FeKO$_2$ in Pna2$_1$, no. 33; a learned potential, on a structure that the potential relaxed and DFT didn't; MLIP-relaxed volume (no DFT relaxation) 15.85 Å³ per atom; E$_f$ (MLIP energy and geometry, not DFT-relaxed) -1.809 eV/atom; MLIP energy above competing phases (MLIP-relaxed structure, no DFT relaxation) 7 meV atom⁻¹ [lab value: FeKO2 (Pbca): volume 15.55 Å³/atom (diffraction), formation enthalpy -691 kJ/mol (298 K, thermochemical tables)]